Relaxed structures from a DFT study of Re on Ga's site in Ga2O3 (R-3c)

They can include metastable forms and reference structures, such as a clean host or a free molecule. Learned potentials proposed many of the starting structures, and made any amorphous part.

A periodic cell (Ga31O48Re, charge +1, net moment 3 μB), relaxed in HSE06 with forces of up to 0.13 eV/Å left:
80
Lattice="-4.9855 -8.6352 0 -9.971 0 0 -4.9855 -2.8784 -8.9624" pbc="T T T"
Ga -14.954 -8.636 -8.673
Ga -9.986 -8.614 -8.689
Ga -12.434 -4.315 -8.69
Ga -7.486 -4.344 -8.69
O -8.992 -10.05 -7.857
O -11.477 -5.755 -7.85
O -14.173 -4.457 -7.856
O -6.74 -2.764 -7.857
O -13.979 -10.078 -7.847
O -16.69 -8.756 -7.847
O -11.712 -8.77 -7.842
O -14.193 -7.069 -7.847
O -9.218 -7.064 -7.849
O -6.486 -5.761 -7.842
O -9.21 -4.451 -7.848
O -11.708 -2.738 -7.842
Ga -12.449 -7.188 -7.025
Ga -7.49 -7.19 -7.025
Ga -9.967 -2.895 -7.025
Re -4.983 -2.881 -6.928
Ga -17.382 -10.036 -6.432
Ga -12.528 -10.039 -6.432
Ga -14.953 -5.835 -6.432
Ga -9.969 -5.758 -6.429
O -15.686 -10.206 -5.598
O -10.758 -10.195 -5.598
O -13.232 -8.489 -5.597
O -8.239 -8.516 -5.608
O -15.945 -7.219 -5.596
O -10.952 -7.195 -5.606
O -13.22 -5.882 -5.609
O -8.232 -5.892 -5.607
O -10.724 -4.191 -5.608
O -5.733 -4.224 -5.598
O -13.416 -2.857 -5.597
O -8.448 -2.881 -5.608
Ga -14.954 -8.637 -4.753
Ga -9.962 -8.611 -4.768
Ga -12.443 -4.338 -4.768
Ga -7.501 -4.327 -4.768
Ga -12.463 -7.2 -4.184
Ga -7.473 -7.197 -4.184
Ga -9.97 -2.877 -4.184
Ga -4.983 -2.879 -4.057
O -11.476 -8.64 -3.37
O -6.495 -8.635 -3.358
O -14.195 -7.325 -3.357
O -9.208 -7.324 -3.364
O -11.707 -5.63 -3.364
O -6.719 -5.621 -3.369
O -8.99 -4.316 -3.365
O -4 -4.327 -3.364
O -11.709 -3.009 -3.368
O -6.727 -3.006 -3.363
O -9.215 -1.31 -3.357
O -4.22 -1.304 -3.363
Ga -9.969 -5.758 -2.544
Ga -4.987 -5.77 -2.54
Ga -7.484 -1.431 -2.54
Ga -2.478 -1.438 -2.54
Ga -14.954 -8.637 -1.932
Ga -9.967 -8.631 -1.94
Ga -12.457 -4.324 -1.94
Ga -7.482 -4.321 -1.94
O -13.214 -8.763 -1.119
O -8.233 -8.77 -1.126
O -10.723 -7.068 -1.126
O -5.746 -7.07 -1.119
O -13.444 -5.757 -1.124
O -8.46 -5.757 -1.125
O -10.724 -4.455 -1.126
O -5.74 -4.446 -1.131
O -8.231 -2.751 -1.126
O -3.251 -2.756 -1.13
O -10.947 -1.445 -1.117
O -5.959 -1.442 -1.13
Ga -12.453 -7.191 -0.317
Ga -7.487 -7.194 -0.317
Ga -9.967 -2.891 -0.317
Ga -4.983 -2.88 -0.296

A periodic cell (Ga31O48Re, net moment 2 μB), relaxed in HSE06 with forces of up to 0.11 eV/Å left:
80
Lattice="-4.9855 -8.6352 0 -9.971 0 0 -4.9855 -2.8784 -8.9624" pbc="T T T"
Ga -14.953 -8.633 -8.67
Ga -9.978 -8.624 -8.678
Ga -12.44 -4.323 -8.681
Ga -7.487 -4.333 -8.67
O -8.941 -10.007 -7.879
O -14.167 -4.514 -7.891
O -6.81 -2.747 -7.881
O -14.001 -10.07 -7.842
O -11.707 -8.762 -7.842
O -16.675 -8.748 -7.842
O -14.192 -7.082 -7.843
O -9.213 -7.061 -7.846
O -11.476 -5.765 -7.848
O -6.495 -5.761 -7.842
O -9.224 -4.452 -7.845
O -11.707 -2.749 -7.843
Ga -12.458 -7.196 -7.023
Ga -7.481 -7.193 -7.023
Ga -9.972 -2.886 -7.021
Re -4.971 -2.878 -6.933
Ga -17.417 -10.05 -6.434
Ga -12.498 -10.061 -6.449
Ga -14.952 -5.791 -6.441
Ga -9.97 -5.76 -6.432
O -15.7 -10.203 -5.597
O -10.764 -10.181 -5.577
O -13.226 -8.502 -5.599
O -8.237 -8.508 -5.602
O -15.938 -7.205 -5.598
O -10.951 -7.195 -5.603
O -13.219 -5.886 -5.606
O -8.236 -5.893 -5.604
O -10.72 -4.194 -5.603
O -5.75 -4.235 -5.566
O -13.383 -2.858 -5.557
O -8.458 -2.879 -5.603
Ga -14.954 -8.635 -4.769
Ga -9.966 -8.619 -4.77
Ga -12.444 -4.333 -4.771
Ga -7.499 -4.326 -4.773
Ga -12.463 -7.199 -4.188
Ga -7.474 -7.197 -4.186
Ga -9.97 -2.875 -4.186
Ga -4.978 -2.883 -4.112
O -11.483 -8.635 -3.359
O -6.495 -8.634 -3.362
O -14.195 -7.325 -3.361
O -9.213 -7.321 -3.369
O -11.702 -5.628 -3.369
O -6.721 -5.631 -3.355
O -8.99 -4.32 -3.367
O -3.999 -4.322 -3.356
O -6.719 -3.009 -3.362
O -9.213 -1.309 -3.36
O -4.227 -1.308 -3.36
O -11.697 -3.006 -3.349
Ga -9.968 -5.758 -2.54
Ga -4.98 -5.765 -2.537
Ga -7.481 -1.442 -2.54
Ga -2.486 -1.433 -2.535
Ga -14.953 -8.637 -1.934
Ga -9.977 -8.633 -1.944
Ga -12.454 -4.314 -1.943
Ga -7.475 -4.33 -1.944
O -13.215 -8.768 -1.121
O -8.247 -8.767 -1.145
O -10.731 -7.066 -1.127
O -5.738 -7.07 -1.121
O -8.456 -5.766 -1.124
O -13.434 -5.748 -1.141
O -10.717 -4.448 -1.126
O -5.737 -4.449 -1.125
O -8.224 -2.763 -1.144
O -3.25 -2.752 -1.122
O -10.953 -1.438 -1.123
O -5.962 -1.446 -1.126
Ga -12.463 -7.186 -0.308
Ga -7.482 -7.212 -0.305
Ga -9.959 -2.877 -0.312
Ga -4.982 -2.882 -0.295

A periodic cell (Ga31O48Re, charge +4), relaxed in DD-RSH-CAM with forces of up to 0.22 eV/Å left:
80
Lattice="-4.9855 -8.6352 0 -9.971 0 0 -4.9855 -2.8784 -8.9624" pbc="T T T"
Ga -10.058 -8.556 -8.754
Ga -7.503 -4.436 -8.755
Ga -12.346 -4.283 -8.755
Ga -14.954 -8.636 -8.669
O -13.929 -10.09 -7.857
O -16.724 -8.793 -7.856
O -9.241 -7.082 -7.862
O -14.208 -7.02 -7.857
O -11.48 -5.727 -7.863
O -9.186 -4.462 -7.862
O -9.21 -10.17 -7.766
O -11.738 -8.794 -7.835
O -6.452 -5.771 -7.836
O -14.168 -4.207 -7.766
O -6.525 -2.887 -7.766
O -11.716 -2.704 -7.835
Ga -7.525 -7.208 -7.028
Ga -12.448 -7.15 -7.027
Ga -9.935 -2.914 -7.028
Re -4.979 -2.879 -6.922
Ga -17.28 -10.025 -6.383
Ga -12.586 -9.957 -6.382
Ga -14.994 -5.928 -6.381
Ga -9.969 -5.758 -6.426
O -10.755 -10.261 -5.623
O -15.626 -10.212 -5.584
O -8.259 -8.56 -5.647
O -13.258 -8.435 -5.583
O -15.98 -7.269 -5.583
O -10.962 -7.198 -5.619
O -8.225 -5.9 -5.62
O -13.247 -5.843 -5.645
O -10.721 -4.18 -5.62
O -5.679 -4.192 -5.632
O -8.399 -2.878 -5.648
O -13.469 -2.827 -5.629
Ga -9.953 -8.593 -4.758
Ga -12.432 -4.354 -4.757
Ga -7.52 -4.328 -4.758
Ga -14.954 -8.637 -4.694
Ga -12.46 -7.205 -4.184
Ga -7.469 -7.191 -4.183
Ga -9.977 -2.877 -4.184
Ga -4.985 -2.877 -3.917
O -11.464 -8.647 -3.392
O -9.194 -7.331 -3.368
O -11.721 -5.64 -3.367
O -6.72 -5.608 -3.392
O -8.992 -4.299 -3.369
O -4.002 -4.343 -3.363
O -11.72 -3.017 -3.39
O -6.743 -2.997 -3.36
O -4.204 -1.296 -3.359
O -6.494 -8.634 -3.34
O -14.196 -7.326 -3.339
O -9.216 -1.309 -3.339
Ga -9.969 -5.758 -2.569
Ga -5.008 -5.785 -2.557
Ga -7.488 -1.405 -2.556
Ga -2.453 -1.449 -2.557
Ga -9.925 -8.639 -1.953
Ga -12.485 -4.357 -1.953
Ga -7.496 -4.28 -1.953
Ga -14.955 -8.636 -1.918
O -5.754 -4.433 -1.153
O -3.256 -2.776 -1.152
O -5.94 -1.438 -1.152
O -8.188 -8.778 -1.083
O -13.206 -8.734 -1.086
O -10.663 -7.077 -1.139
O -5.776 -7.078 -1.086
O -13.473 -5.793 -1.083
O -8.483 -5.7 -1.138
O -10.761 -4.502 -1.139
O -8.247 -2.709 -1.084
O -10.926 -1.467 -1.085
Ga -12.364 -7.175 -0.389
Ga -7.545 -7.125 -0.39
Ga -9.999 -2.976 -0.391
Ga -4.983 -2.881 -0.29

A periodic cell (Ga31O48Re, charge +3, net moment 1 μB), relaxed in DD-RSH-CAM with forces of up to 0.30 eV/Å left:
80
Lattice="-4.9855 -8.6352 0 -9.971 0 0 -4.9855 -2.8784 -8.9624" pbc="T T T"
Ga -12.34 -4.29 -8.767
Ga -14.946 -8.64 -8.672
Ga -10.024 -8.596 -8.72
Ga -7.483 -4.373 -8.708
O -13.951 -10.086 -7.851
O -16.709 -8.774 -7.855
O -9.234 -7.074 -7.857
O -14.211 -7.013 -7.853
O -11.483 -5.728 -7.86
O -9.194 -4.454 -7.854
O -11.711 -2.717 -7.853
O -9.126 -10.089 -7.771
O -11.734 -8.773 -7.833
O -6.45 -5.761 -7.831
O -14.187 -4.195 -7.809
O -6.614 -2.799 -7.827
Ga -12.453 -7.157 -7.029
Ga -7.519 -7.198 -7.025
Ga -9.953 -2.903 -7.021
Re -4.963 -2.887 -6.929
Ga -17.334 -10.018 -6.414
Ga -12.562 -9.993 -6.415
Ga -15.006 -5.909 -6.368
Ga -9.971 -5.757 -6.429
O -10.741 -10.263 -5.624
O -15.663 -10.211 -5.594
O -13.249 -8.459 -5.594
O -8.254 -8.53 -5.623
O -15.976 -7.265 -5.58
O -10.964 -7.197 -5.615
O -8.231 -5.897 -5.616
O -13.252 -5.842 -5.646
O -10.728 -4.185 -5.615
O -5.723 -4.205 -5.614
O -8.426 -2.874 -5.626
O -13.447 -2.821 -5.625
Ga -9.956 -8.602 -4.758
Ga -12.439 -4.346 -4.755
Ga -7.52 -4.329 -4.762
Ga -14.955 -8.652 -4.714
Ga -12.462 -7.209 -4.19
Ga -7.472 -7.201 -4.179
Ga -9.978 -2.882 -4.189
Ga -4.989 -2.89 -3.962
O -11.466 -8.651 -3.394
O -14.195 -7.329 -3.353
O -9.2 -7.334 -3.363
O -11.719 -5.642 -3.371
O -6.722 -5.617 -3.383
O -8.994 -4.308 -3.361
O -4.003 -4.344 -3.358
O -11.718 -3.02 -3.38
O -6.742 -3.004 -3.356
O -4.209 -1.308 -3.363
O -6.494 -8.644 -3.341
O -9.217 -1.315 -3.348
Ga -9.97 -5.765 -2.559
Ga -7.487 -1.416 -2.562
Ga -5.006 -5.79 -2.541
Ga -2.462 -1.452 -2.538
Ga -9.931 -8.639 -1.95
Ga -12.48 -4.35 -1.95
Ga -14.953 -8.64 -1.927
Ga -7.488 -4.303 -1.943
O -5.934 -1.45 -1.155
O -8.199 -8.778 -1.098
O -13.199 -8.744 -1.107
O -10.681 -7.079 -1.139
O -5.758 -7.073 -1.111
O -13.457 -5.785 -1.095
O -8.469 -5.729 -1.123
O -10.751 -4.5 -1.139
O -5.746 -4.442 -1.138
O -3.236 -2.77 -1.132
O -8.245 -2.72 -1.087
O -10.921 -1.465 -1.093
Ga -12.388 -7.179 -0.363
Ga -10.002 -2.969 -0.383
Ga -7.505 -7.161 -0.343
Ga -4.964 -2.891 -0.29

A periodic cell (Ga31O48Re, charge +2, net moment 2 μB), relaxed in DD-RSH-CAM with forces of up to 0.34 eV/Å left:
80
Lattice="-4.9855 -8.6352 0 -9.971 0 0 -4.9855 -2.8784 -8.9624" pbc="T T T"
Ga -14.953 -8.639 -8.677
Ga -9.99 -8.617 -8.698
Ga -7.49 -4.374 -8.71
Ga -12.401 -4.296 -8.719
O -9.021 -10.079 -7.864
O -16.693 -8.758 -7.851
O -9.223 -7.068 -7.851
O -11.479 -5.741 -7.853
O -13.945 -10.084 -7.848
O -11.719 -8.781 -7.832
O -14.199 -7.043 -7.85
O -6.465 -5.762 -7.842
O -9.197 -4.453 -7.849
O -14.154 -4.34 -7.819
O -6.625 -2.808 -7.844
O -11.696 -2.727 -7.844
Ga -12.447 -7.171 -7.024
Ga -7.501 -7.193 -7.02
Ga -9.954 -2.897 -7.022
Re -4.983 -2.902 -6.932
Ga -17.364 -10.025 -6.444
Ga -12.541 -9.999 -6.408
Ga -14.974 -5.869 -6.407
Ga -9.971 -5.757 -6.43
O -15.681 -10.207 -5.6
O -10.736 -10.221 -5.612
O -13.243 -8.469 -5.591
O -8.243 -8.524 -5.616
O -15.959 -7.237 -5.589
O -10.957 -7.196 -5.61
O -13.231 -5.865 -5.623
O -8.234 -5.895 -5.609
O -10.729 -4.184 -5.611
O -5.73 -4.233 -5.601
O -8.426 -2.874 -5.625
O -13.458 -2.844 -5.629
Ga -9.957 -8.605 -4.763
Ga -12.445 -4.343 -4.757
Ga -7.512 -4.33 -4.761
Ga -14.962 -8.642 -4.732
Ga -12.465 -7.202 -4.186
Ga -7.473 -7.196 -4.184
Ga -9.979 -2.877 -4.191
Ga -4.998 -2.883 -3.997
O -11.471 -8.645 -3.384
O -6.498 -8.637 -3.351
O -14.2 -7.325 -3.355
O -9.204 -7.329 -3.36
O -11.715 -5.634 -3.367
O -6.725 -5.617 -3.372
O -8.996 -4.309 -3.368
O -4.007 -4.332 -3.362
O -11.721 -3.013 -3.382
O -6.742 -3.001 -3.353
O -9.219 -1.313 -3.358
O -4.215 -1.308 -3.359
Ga -9.972 -5.76 -2.549
Ga -5 -5.778 -2.534
Ga -7.491 -1.416 -2.54
Ga -2.47 -1.444 -2.539
Ga -14.955 -8.637 -1.935
Ga -9.955 -8.634 -1.942
Ga -12.469 -4.336 -1.946
Ga -7.488 -4.306 -1.942
O -13.206 -8.757 -1.128
O -8.213 -8.771 -1.101
O -10.71 -7.073 -1.127
O -5.759 -7.073 -1.118
O -13.452 -5.766 -1.119
O -8.47 -5.738 -1.126
O -10.738 -4.473 -1.135
O -5.749 -4.448 -1.128
O -3.249 -2.763 -1.132
O -8.242 -2.736 -1.102
O -10.935 -1.46 -1.112
O -5.95 -1.444 -1.136
Ga -12.44 -7.187 -0.328
Ga -7.499 -7.164 -0.336
Ga -9.983 -2.93 -0.342
Ga -4.983 -2.888 -0.288

A periodic cell (Ga31O48Re, charge +1, net moment 3 μB), relaxed in DD-RSH-CAM with forces of up to 0.15 eV/Å left:
80
Lattice="-4.9855 -8.6352 0 -9.971 0 0 -4.9855 -2.8784 -8.9624" pbc="T T T"
Ga -14.954 -8.636 -8.677
Ga -9.986 -8.614 -8.694
Ga -12.434 -4.315 -8.694
Ga -7.487 -4.344 -8.694
O -8.991 -10.048 -7.858
O -11.476 -5.755 -7.851
O -14.172 -4.458 -7.857
O -6.742 -2.764 -7.858
O -13.978 -10.078 -7.846
O -16.69 -8.757 -7.846
O -11.712 -8.769 -7.842
O -14.194 -7.069 -7.846
O -9.218 -7.064 -7.849
O -6.486 -5.761 -7.843
O -9.211 -4.451 -7.848
O -11.707 -2.738 -7.842
Ga -12.449 -7.188 -7.021
Ga -7.49 -7.19 -7.021
Ga -9.967 -2.894 -7.02
Re -4.983 -2.88 -6.926
Ga -17.382 -10.036 -6.437
Ga -12.528 -10.039 -6.436
Ga -14.953 -5.835 -6.436
Ga -9.969 -5.759 -6.434
O -15.688 -10.206 -5.598
O -10.756 -10.195 -5.6
O -13.231 -8.491 -5.597
O -8.237 -8.516 -5.608
O -15.944 -7.218 -5.596
O -10.952 -7.196 -5.606
O -13.221 -5.883 -5.608
O -8.232 -5.892 -5.607
O -10.724 -4.191 -5.607
O -5.733 -4.222 -5.601
O -13.418 -2.859 -5.6
O -8.449 -2.88 -5.607
Ga -9.961 -8.61 -4.764
Ga -12.442 -4.339 -4.763
Ga -7.502 -4.326 -4.763
Ga -14.954 -8.637 -4.749
Ga -12.463 -7.2 -4.188
Ga -7.472 -7.196 -4.188
Ga -9.971 -2.877 -4.188
Ga -4.983 -2.879 -4.059
O -11.476 -8.641 -3.37
O -6.495 -8.635 -3.359
O -14.196 -7.325 -3.357
O -9.208 -7.324 -3.364
O -11.708 -5.629 -3.364
O -6.719 -5.621 -3.369
O -8.99 -4.316 -3.365
O -4 -4.325 -3.363
O -11.71 -3.009 -3.369
O -6.726 -3.006 -3.362
O -9.215 -1.309 -3.358
O -4.221 -1.305 -3.362
Ga -9.969 -5.758 -2.539
Ga -4.986 -5.769 -2.535
Ga -7.485 -1.432 -2.535
Ga -2.478 -1.438 -2.535
Ga -14.954 -8.637 -1.937
Ga -9.968 -8.631 -1.944
Ga -12.457 -4.324 -1.943
Ga -7.482 -4.321 -1.943
O -13.214 -8.764 -1.119
O -8.233 -8.77 -1.126
O -10.723 -7.068 -1.126
O -5.746 -7.07 -1.119
O -13.444 -5.757 -1.124
O -8.461 -5.758 -1.125
O -10.723 -4.455 -1.126
O -5.74 -4.447 -1.13
O -8.231 -2.752 -1.126
O -3.251 -2.756 -1.13
O -10.948 -1.446 -1.118
O -5.96 -1.443 -1.129
Ga -12.453 -7.191 -0.313
Ga -7.486 -7.194 -0.313
Ga -9.967 -2.891 -0.313
Ga -4.983 -2.88 -0.291

A periodic cell (Ga31O48Re, net moment 2 μB), relaxed in DD-RSH-CAM with forces of up to 0.12 eV/Å left:
80
Lattice="-4.9855 -8.6352 0 -9.971 0 0 -4.9855 -2.8784 -8.9624" pbc="T T T"
Ga -14.954 -8.633 -8.673
Ga -9.977 -8.624 -8.682
Ga -12.44 -4.324 -8.686
Ga -7.488 -4.332 -8.674
O -8.937 -10.003 -7.883
O -14.165 -4.518 -7.893
O -6.817 -2.746 -7.884
O -14.001 -10.069 -7.841
O -11.707 -8.762 -7.842
O -16.674 -8.747 -7.841
O -14.193 -7.082 -7.842
O -9.213 -7.06 -7.846
O -11.476 -5.765 -7.848
O -6.495 -5.76 -7.842
O -9.225 -4.452 -7.845
O -11.707 -2.749 -7.843
Ga -12.458 -7.196 -7.019
Ga -7.48 -7.192 -7.019
Ga -9.973 -2.885 -7.017
Re -4.97 -2.879 -6.932
Ga -12.499 -10.062 -6.453
Ga -17.417 -10.05 -6.439
Ga -14.952 -5.791 -6.444
Ga -9.97 -5.76 -6.435
O -15.701 -10.203 -5.597
O -10.762 -10.182 -5.578
O -13.225 -8.503 -5.599
O -8.236 -8.508 -5.602
O -15.938 -7.205 -5.597
O -10.951 -7.195 -5.603
O -13.219 -5.886 -5.605
O -8.237 -5.893 -5.603
O -10.721 -4.194 -5.603
O -5.753 -4.234 -5.566
O -13.383 -2.86 -5.557
O -8.459 -2.879 -5.602
Ga -14.954 -8.635 -4.765
Ga -9.966 -8.62 -4.766
Ga -12.444 -4.333 -4.767
Ga -7.499 -4.326 -4.768
Ga -12.463 -7.199 -4.192
Ga -7.474 -7.197 -4.19
Ga -9.97 -2.875 -4.19
Ga -4.978 -2.884 -4.114
O -11.482 -8.636 -3.359
O -6.495 -8.634 -3.363
O -14.195 -7.325 -3.362
O -9.214 -7.322 -3.369
O -11.702 -5.628 -3.369
O -6.721 -5.631 -3.354
O -8.989 -4.32 -3.368
O -3.999 -4.321 -3.355
O -6.719 -3.01 -3.36
O -9.213 -1.309 -3.36
O -4.228 -1.308 -3.359
O -11.697 -3.006 -3.349
Ga -9.968 -5.758 -2.536
Ga -4.979 -5.765 -2.533
Ga -7.482 -1.442 -2.536
Ga -2.486 -1.433 -2.531
Ga -14.953 -8.637 -1.939
Ga -9.977 -8.633 -1.948
Ga -12.453 -4.313 -1.947
Ga -7.475 -4.331 -1.948
O -13.215 -8.768 -1.122
O -8.248 -8.768 -1.146
O -10.731 -7.066 -1.127
O -5.738 -7.07 -1.121
O -8.457 -5.767 -1.123
O -13.433 -5.747 -1.141
O -10.717 -4.447 -1.125
O -5.736 -4.449 -1.124
O -8.224 -2.764 -1.145
O -3.25 -2.752 -1.121
O -10.953 -1.438 -1.123
O -5.962 -1.446 -1.125
Ga -12.463 -7.186 -0.303
Ga -7.483 -7.212 -0.3
Ga -9.958 -2.877 -0.307
Ga -4.982 -2.882 -0.29
